Computed values

Q: What does B3LYP give for N substituting for O (next to 1 W) in WMoO6 (P4mm) (16.7% N)?
A: The calculated largest energy gap near the Fermi level is 0.278 eV, the calculated HOMO-LUMO energy gap ΔEHL is 0.000 eV, the total magnetization of the cell is 1 μ_B and the maximum spin magnetic moment on a single atom is 0.522 μ_B.

Task: estimate the PBE result for VCoSi (F-43m).
Answer: Hill shear modulus 105.1 GPa, Young's modulus (Voigt–Reuss–Hill average) 266.7 GPa, elastic tensor component C11 319.6 GPa and elastic tensor component C12 129.0 GPa

Task: estimate the PBE result for ZnZr2 (Fmmm).
Answer: length of lattice vector a 4.651 Å, cell parameter along the b axis 4.657 Å, c-axis length 11.38 Å, ρ_calc 6.681 g/cm^3, mean NN distance 2.930 Å and mean Zn–neighbor distance (12 nearest neighbors) 3.051 Å

Task: estimate the HSE06@PBE result for the (110) face of Na2LiGaAs2 (Cmce) (d_slab = 9.2 Å).
Answer: ionisation energy 4.43 eV

Q: What does PBEsol give for the (11-20) face of MgCd3Te4 (R3m) (d_slab = 6.9 Å)?
A: The ionisation energy is 5.36 eV.

Task: estimate the PBE+D3(BJ) result for an isolated sheet of HfZrN2I2 (R3m) (3 monolayers).
Answer: cleaving energy 0.36 J m⁻²

Task: estimate the r²SCAN result for the (100) face of MnP-type RhGe (d_slab = 8.5 Å) (remark: doubtful: it includes the strain energy of another functional's geometry).
Answer: γ_surf 2.17 J m⁻²

Q: What does PBE give for In4SbAsP2 (P-42m) (remark: doubtful)?
A: The Hill shear modulus is 21.54 GPa, the Young's modulus (Voigt–Reuss–Hill average) is 56.40 GPa, the ν_VRH is 0.309, the estimated Vickers hardness (empirical correlation) is 3.253 GPa, the aggregate compressional wave velocity VP is 3.935 km s⁻¹ and the S-wave velocity of the polycrystalline material is 2.069 km s⁻¹.

Task: estimate the PBEsol result for an isolated sheet of HfSnS4 (C2/m) (number of layers: 1).
Answer: ionisation energy 6.54 eV

Q: What does LDA give for the (11-20) face of 2H-AgCoO2 (P6_3/mmc) (d_slab = 7.1 Å)?
A: The work function φ is 4.71 eV.

Task: estimate the r²SCAN result for a V_Mo[0] center (next to 6 Se) in a sheet of Mo4Se7S (36 atoms per supercell) (remark: doubtful).
Answer: work function φ 5.08 eV

Task: estimate the r²SCAN result for a Mg_Ag center in NaAgSc2Te2Se2 (P4/mmm) (1 in every 4 substituted) (remark: doubtful: it includes the strain energy of another functional's geometry).
Answer: energy of substitution -1.99 eV

Q: What does LDA give for a (001) surface slab of Ba2CuO3 (~13 Å thick, indexed on the ordered crystal's axes) (remark: doubtful)?
A: The DOS near EF (about ±0.2 eV) is 0.114 states/eV per atom.

Q: What does LAK give for the (001) face of low cristobalite (SiO2) (d_slab = 8.9 Å)?
A: The electron affinity (EA) is 4.48 eV.
In experiments on SiO2 (phase not stated), the electron affinity is 0.9 eV.

Task: estimate the PBEsol+U result for a Sn_Fe center in FeNbO4 (F222) (1 in every 8 substituted) (remark: doubtful: the moment doesn't fit the electron count, so bands are partly filled on this k-mesh).
Answer: total magnetization of the cell 4.445 μ_B and maximum spin magnetic moment on a single atom 4.078 μ_B

Q: What does LAK give for a Cd_Na center in NaYS2 (R-3m) (25% Cd-doped) (remark: doubtful: the moment doesn't fit the electron count, so bands are partly filled on this k-mesh)?
A: The calculated largest energy gap near the Fermi level is 2.359 eV and the calculated HOMO-LUMO energy gap ΔEHL is 0.000 eV.
When NaYS2 (R-3m) is measured, the band gap is 4.01 eV (doped, band edge in photoluminescence excitation).

Q: What does RPBE give for the (110) surface of AlN (F-43m) (9.3 Å film)?
A: The electron affinity (EA) is 2.93 eV.
As measured, AlN (phase not stated) has an electron affinity of 1.9 eV (clean surface, approximate).

Task: estimate the PBEsol result for the (010) face of Ba2Bi2O2Se3 (C2/m) (d_slab = 4.2 Å).
Answer: mean NN distance 2.370 Å, height difference between the highest and lowest nuclei in the film 2.510 Å and minimum interatomic distance 2.104 Å

Q: What does PET-OMat-S+D3(BJ) (machine-learned potential) give for a Cd_Zn center (site 6 of 6) in Zn3S2Se (P3m1) (1 in every 18 substituted)?
A: The energy of substitution is 0.54 eV.

Task: estimate the r²SCAN result for the (110) surface of SrCu2N2 (P2/m) (5.0 Å film).
Answer: γ_surf 0.22 J m⁻²

Task: estimate the PBEsol result for SnSi2Ge3 (P3m1) (remark: doubtful).
Answer: DOS near EF (about ±0.2 eV) 0.058 states/eV per atom

Q: What does PBEsol give for VNbO4 (P2_1/c)?
A: The formation energy is -2.56 eV per atom.

Q: What does revPBE give for an isolated sheet of Ge2CrWTe6?
A: The calculated bandgap is 0.00 eV.

Task: estimate the MEAM (force field) result for the (110) surface of L10 NiPt (P4/mmm) (15.4 Å film).
Answer: γ_surf 2.18 J m⁻²

Task: estimate the MACE-MPA-0 (machine-learned potential) result for YInAsBr3 (Pmmm).
Answer: atomic volume 31.4 Å³ per atom

Task: estimate the PBEsol result for a V_Ge[0] center (next to 1 Ge and 3 Si) in Ge3Si5 (C2/c) (32 atoms per supercell) (remark: doubtful).
Answer: total magnetization of the cell 0.222 μ_B and maximum spin magnetic moment on a single atom 0.047 μ_B

Task: estimate the SevenNet-l3i5 (machine-learned potential) result for the (11-20) face of HfWN2 (P-6m2) (d_slab = 8.9 Å).
Answer: γ_surf 1.35 J m⁻²

Task: estimate the PBEsol result for the (10-10) surface of HfZrC2 (R-3m) (3.8 Å film).
Answer: ionisation energy 3.63 eV

Q: What does PBEsol give for the (311) face of CoCu2 (Fm-3m) (d_slab = 8.2 Å)?
A: The spin polarization P close to the Fermi level is -71.44 % and the maximum spin magnetic moment on a single atom is 1.784 μ_B.

Task: estimate the PBEsol result for a Ge_Bi center in Na3Bi (Fm-3m) (1 in every 8 substituted).
Answer: length of lattice vector a 7.569 Å, mean dopant–neighbour distance over the 8 closest atoms 3.183 Å and change in cell volume per atom -1.170 %

Q: What does r²SCAN give for Al substituting for Si (next to 2 Hf, 6 Si and 4 Ti) in HfTi3Si8 (C2) (1 in 24)?
A: The DOS near EF (about ±0.4 eV) is 0.246 states/eV per atom.

Q: What does r²SCAN give for a Pb_In center (site 4 of 5) in In5N2P3 (Cm) (1 in every 15 substituted)?
A: The DOS near EF (about ±0.4 eV) is 0.088 states/eV per atom.